Stillinger-Weber (force field) run on hawleyite (CdS), under uniaxial strain of +1.5% in the [111] direction, other dimensions fixed (remark: without LO-TO splitting) finished: ω_max(Γ) = 378 1/cm [measured: CdS (F-43m): highest zone-centre phonon = 246 cm⁻¹ (film, 4.1 nm, 100 K, in situ resonant Raman)]
DFT (PBEsol) run on Co6ZrSiGe5 [P6mm] finished: cell volume per atom = 12.6 Å³ per atom